Simulation summary

Task: estimate the rSCAN result for ordered Ga0.5Al0.5Sb (No. 8).
Answer: reciprocal of the direction-averaged inverse hole effective mass 0.117 m₀

Q: What does r2SCAN meta-GGA give for MoN2 (P63/mmc)?
A: The theoretical Eg is 1.24 eV.

Task: estimate the PBE+D3(BJ) result for cubic tripotassium bismuthide (No. 225).
Answer: V/N 37.9 Å³ per atom
In experiments on K3Bi (P63/mmc), the volume is 45.17 Å³/atom (diffraction).

Task: estimate the rigid-ion Morse (force field) result for Mg3Zn5O8 (Pm) (+2% uniaxial strain along [001], other dimensions held).
Answer: energy relative to the unstrained structure 2.721 meV atom⁻¹ and uniaxial tensile stress (negative in compression) 3.661 GPa

Task: estimate the PET-OMat-S (machine-learned potential) result for PdPt3Si4 (No. 6) (ε_biax = -0.8% in the (001) plane).
Answer: energy relative to the unstrained structure 1.669 meV atom⁻¹ and direction-averaged in-plane stress σip (positive for tension) -2.220 GPa

Task: estimate the DFT (PBE) result for ZnAl2PbO6 (P-6m2).
Answer: V/N 11.9 Å³ per atom

Task: estimate the DFT (PBE) result for TaPb2ScO6 (No. 25) (under uniaxial strain of -3% in the [100] direction).
Answer: average electron effective mass 0.37 m₀

Q: What does PET-OMAD-S (machine-learned potential) give for ScLuMg6 (No. 187)?
A: The Hill shear modulus is 24.14 GPa, the polycrystalline Young's modulus (Hill) is 60.93 GPa, the elastic constant C11 is 77.77 GPa, the elastic constant C12 is 34.87 GPa, the elastic constant C13 is 17.11 GPa and the elastic constant C33 is 90.80 GPa.